Computed values

Formula & Space group & System & Functional & Remark & Highest zone-center phonon [cm-1] & expt. \\
\hline
B1 lanthanum phosphide & - & biaxial ε_∥ = +1.2%, (001) plane & GGA-PBE & without LO-TO splitting & 167 & - \\
B1 tantalum carbide & - & - & r²SCAN & without LO-TO splitting & 524 & - \\
InGaO₃ II & - & pressure: 6 GPa & GGA-PBEsol & without LO-TO splitting & 681 & - \\
MoCo & P4/mmm, #123 & - & PET-OMAD-S (machine-learned potential) & without LO-TO splitting & 240 & - \\
chalcopyrite MgSiP2 & I-42d & - & GGA-PBEsol & without LO-TO splitting & 480 & - \\
zinc-blende aluminum arsenide & F4̄3m, #216 & - & PBE+D3(BJ) & without LO-TO splitting & 360 & highest zone-centre phonon 363 cm⁻¹ (zinc blende, Raman) \\
ScAg2In & Fm-3m & - & CHGNet 0.3.0 (machine-learned potential) & without LO-TO splitting & 143 & - \\
GaZr & P6̄m2, #187 & - & GGA-PBE & without LO-TO splitting & 228 & - \\
Ga2S3 & R-3c & on the lattice of In2S3 & GGA-PBE & without LO-TO splitting & 238 & unstrained Ga2S3 (Cc): highest zone-centre phonon 411 cm⁻¹ (powder, infrared spectroscopy) \\
GaAl₃N₄ & P4̄3m, #215 & sheared by +3.6% between the [001] and [110] axes & GGA-PBEsol & without LO-TO splitting & 709 & - \\
wurtzite lithium chloride & - & - & PBE+D3 & without LO-TO splitting & 385 & LiCl (Fm-3m): highest zone-centre phonon 201 cm⁻¹ (film, far-infrared transmission) \\
CdZn₃O₄ & Amm2, #38 & - & MACE-MPA-0 (machine-learned potential) & without LO-TO splitting & 548 & - \\